{"compound": "Sn2BeCd3Se6", "space_group": "P3m1", "method": "B3LYP", "theoretical band gap [eV]": 1.29}
{"compound": "MgZn6Te7", "space_group": "R3m", "method": "PET-OMat-S (machine-learned potential)", "lowest optical phonon at the zone centre (negative if imaginary) [cm⁻¹]": 19.34}
{"compound": "LiAg3Cd2Ge2S4Se4", "space_group": "C2", "method": "DFT-r2SCAN", "volume [Å³/atom]": 24.2}
{"compound": "C8H18N2Se4", "space_group": "C2/m", "method": "r2SCAN+D3(BJ)", "mean electron effective mass [m_e]": 1.43}
{"compound": "VCuCd2", "space_group": "P4/mmm", "system": "on the lattice of VCuGa2", "method": "DFT-r2SCAN", "remark": "doubtful: a control may not isolate what it is meant to, or may not be quite as described", "bulk modulus [GPa]": 284}
{"compound": "V2ReS6", "space_group": "Cm", "method": "rVV10", "density of states within about 0.2 eV of the Fermi level [states/eV per atom]": 0.467, "shear modulus (Hill average) [GPa]": 34.01, "Young's modulus (Hill average) [GPa]": 84.93, "Poisson's ratio (Hill average)": 0.249}
{"compound": "AgLi2LaBi2", "space_group": "P-3m1", "method": "DFT-r2SCAN", "remark": "without LO-TO splitting", "highest zone-center phonon frequency [cm-1]": 321}
{"compound": "XeC2O4F2", "space_group": "C2/m", "method": "rVV10", "shortest distance from O to its first shell of neighbours [Å]": 1.173, "longest distance from O to its first shell of neighbours [Å]": 1.173}
{"compound": "NbFe6Ir", "space_group": "P4/mmm", "method": "DFT-r2SCAN", "volume [Å³/atom]": 12.9}
{"compound": "MnCu4Sn", "space_group": "R3m", "method": "DFT-r2SCAN", "net magnetic moment [μB/atom]": 0.00}
{"compound": "CdGa3", "space_group": "Cmmm", "system": "-1% uniaxial strain along [010]", "method": "BEEF-vdW", "volume [Å³/atom]": 20.9}
{"compound": "Mo3Hf2Ta3C8", "space_group": "P2/m", "method": "vdW-DF2", "theoretical band gap [eV]": 0.00}
{"compound": "Pt5Au", "space_group": "P-62m", "system": "at the lattice parameters of Pt5Cu", "method": "SevenNet-l3i5 (machine-learned potential)", "bulk modulus [GPa]": 288}
{"compound": "Pb2Cd3SeTe4", "space_group": "Immm", "method": "DFT-r2SCAN", "density of states within about 0.2 eV of the Fermi level [states/eV per atom]": 0.177}
{"compound": "HfNbCS", "space_group": "P3m1", "method": "rev-vdW-DF2", "density of states within about 0.4 eV of the Fermi level [states/eV per atom]": 0.345}
{"compound": "MgHg2S3", "space_group": "Cc", "method": "DD-PBE0", "median energy of the optical transitions [eV]": 5.692}
{"compound": "HfZr2MoTe8", "space_group": "C2/m", "method": "DFT (LDA)", "density of states within about 0.4 eV of the Fermi level [states/eV per atom]": 0.571}
{"compound": "Heusler FeCo2Ga", "system": "at 1.5 GPa", "experimental value": "FeCo2Ga (Fm-3m) at ambient pressure: volume 11.80 Å³/atom (diffraction)", "method": "SevenNet-0 (machine-learned potential)", "volume [Å³/atom]": 11.6}
{"compound": "SnGe", "space_group": "Amm2", "method": "AM05", "density of states within about 0.2 eV of the Fermi level [states/eV per atom]": 0.394}
{"compound": "AlBNSb", "space_group": "P3m1", "method": "rev-vdW-DF2", "volume [Å³/atom]": 15.0}
{"compound": "Ba2CoNiSb2", "space_group": "P-6m2", "method": "rev-vdW-DF2", "density of states within about 0.2 eV of the Fermi level [states/eV per atom]": 1.097, "spin polarisation near the Fermi level [%]": -34.43, "largest spin moment on one atom [μB]": 1.032}
{"compound": "Hf3TiSe8", "space_group": "R-3m", "method": "r2SCAN+D3(BJ)", "density [g/cm³]": 6.732, "mean distance to the nearest neighbour [Å]": 2.613, "lattice constant a [Å]": 7.403, "lattice constant c [Å]": 18.94, "mean distance from the Se site to its 3 nearest neighbours [Å]": 2.636}
{"compound": "WNb4", "space_group": "C2/m", "system": "at the lattice parameters of WMo4", "method": "GAM", "density of states within about 0.2 eV of the Fermi level [states/eV per atom]": 1.038}
{"compound": "WS2 (tungsten disulfide)", "space_group": "P-6m2", "system": "at 3 GPa", "experimental value": "WS2 (R3m) at ambient pressure: volume 17.74 Å³/atom (diffraction)", "method": "r2SCAN+rVV10", "volume [Å³/atom]": 18.6}
{"compound": "ScAgHfSe4", "space_group": "Imma", "method": "DFT-HSE06", "theoretical smallest direct gap [eV]": 1.121, "hole mass (harmonic mean over directions) [m_e]": 0.320}
{"compound": "PbGe7SeTe7", "space_group": "Cm", "system": "[100] axis strained uniaxially by -1.5%", "method": "DFT-PBEsol", "volume [Å³/atom]": 26.5}
{"compound": "RbFeO6I", "space_group": "P312", "method": "DFT-r2SCAN", "remark": "doubtful", "mean electron effective mass [m_e]": 5.13}
{"compound": "WAg2Ni2", "space_group": "C2/m", "system": "-2% biaxial strain in the (001) plane", "method": "PBEsol+DMFT", "largest lasting moment of a d shell in the paramagnet [μB]": 0.041, "largest instantaneous moment of a d shell [μB]": 1.032, "mass enhancement of the quasiparticles": 1.154}
{"compound": "ScPO4 (scandium phosphate)", "space_group": "P6222", "system": "at the lattice parameters of AlPO4", "method": "TASK", "mean electron effective mass [m_e]": 2.00}
{"compound": "Mg2AuInS4", "space_group": "I-42m", "system": "+3% biaxial strain in the (001) plane, other dimensions held", "method": "DFT-r2SCAN", "remark": "doubtful", "hole mass (harmonic mean over directions) [m_e]": 0.571}
{"compound": "PbGeAs2", "space_group": "P-4m2", "method": "vdW-DF", "remark": "doubtful: it relaxed to a cell whose proportions differ from the given one's by over 8%", "elastic constant C44 [GPa]": -15.63}
{"compound": "Be2Zn5S4Se3", "space_group": "R3m", "method": "DFT-HSE06", "volume [Å³/atom]": 19.4}